Simulation summary

When MoB4 in P63/mmc is calculated with HSE, the computed E_gap is 0.00 eV.

We ran DFT-LDA on AlVO4 in F-43m, no. 216 and found that its ΔEf is -2.86 eV/atom.

In the lab, unstrained MoTe2 (P63/mmc) shows a highest zone-centre phonon of 290 cm⁻¹ (micro-Raman). We ran r²SCAN+rVV10 on 1T-MoTe2 in P-3m1 (on the lattice of VTe2) (remark: without LO-TO splitting) and found that its highest optical phonon frequency at Γ is 245 cm-1.

When wurtzite BeS is calculated with HSE06+BSE, the refractive index at 589 nm including excitonic effects is 2.487.

We ran DFT-LDA on MoRh2Al3 in P4/mmm, no. 123 and found that its electronic density of states near the Fermi level (within about 0.2 eV) is 0.707 states/eV per atom.

When LiAl3 in Cmmm, no. 65 is calculated with GGA-PBEsol, the electronic density of states near the Fermi level (within about 0.2 eV) is 0.384 states/eV per atom, the average electron speed at the Fermi level is 10.80 10⁵ m/s, the intraband plasma frequency ωp (isotropic average) is 9.598 eV and the direction-averaged resistivity scaling figure of merit (ρ0λ) is 6.711 10⁻¹⁶ Ω m².

When Li2In2Se3Te in C2 is calculated with GGA-PBEsol, the lowest zone-centre optic mode frequency (negative when imaginary) is 51.66 cm-1, the average high-frequency dielectric constant is 6.503 and the orientationally averaged refractive index in the long-wavelength limit is 2.550.

When SrMg2S3 in P-3m1, no. 164 is calculated with GGA-PBEsol, the low-frequency dielectric constant is 14.8.